Ga2ZrO5 [P21/c]; r2SCAN; volume 10.4 Å³ per atom
ZnPd2SiO5 [P2221, No. 17], spin-restricted; r2SCAN; volume 12.3 Å³ per atom
ordered Hg0.4Zn0.6O [Pc, No. 7]; r2SCAN+rVV10; volume 13.4 Å³ per atom
Er2LuC2 [P-3m1, No. 164]; r2SCAN; volume 19.7 Å³ per atom
InAlSe2S [Pnma, No. 62]; r2SCAN+rVV10; volume 26.1 Å³ per atom
BiIrO3 [P3m1, No. 156], spin-restricted; r2SCAN+rVV10; volume 13.2 Å³ per atom
Hf4S5 [Pmn21, No. 31]; r2SCAN+rVV10; volume 18.6 Å³ per atom
Mg2SeBr2 [R-3m, No. 166]; r2SCAN+rVV10; volume 24.0 Å³ per atom
LuAg3Br6 [R-3m]; r2SCAN+rVV10; volume 32.5 Å³ per atom
BiP2O6F [P21/c, No. 14]; r2SCAN+rVV10; volume 13.1 Å³ per atom
Zn3GaN3 [P2/m, No. 10]; r2SCAN; volume 11.6 Å³ per atom
MgSb5 [P3m1, No. 156]; r2SCAN+rVV10; volume 29.7 Å³ per atom
Sr8Ti7VN16 [P4mm]; r2SCAN; volume 14.4 Å³ per atom
ThMn4Al8 [I4/mmm]; r2SCAN; volume 16.0 Å³ per atom
BiAl3Te6 [P-1, No. 2]; r2SCAN+rVV10; volume 33.5 Å³ per atom
Sr4SnO5 [P-1, No. 2]; r2SCAN; volume 17.8 Å³ per atom
ZrF4 [P-1, No. 2], spin-restricted; r2SCAN+rVV10; volume 13.8 Å³ per atom [lab value: ZrF4 (P42/m): volume = 12.04 Å³/atom (293 K, diffraction)]
MgRu2Se5 [C2/m, No. 12]; r2SCAN+rVV10; volume 19.3 Å³ per atom
Ba4MnFeHfTaO11F [P42/mmc]; r2SCAN; volume 13.6 Å³ per atom
ordered Na0.5Li0.5Ge [I-42d, No. 122], spin-restricted; r2SCAN; volume 27.6 Å³ per atom
InTiN2 [R-3m, No. 166]; r2SCAN; volume 11.2 Å³ per atom
GdInO2 [P3m1, No. 156]; r2SCAN; volume 16.7 Å³ per atom
YBiHfO5 [Pbca]; r2SCAN+rVV10; volume 14.2 Å³ per atom
SrZnS2 [P4/mbm]; r2SCAN; volume 24.2 Å³ per atom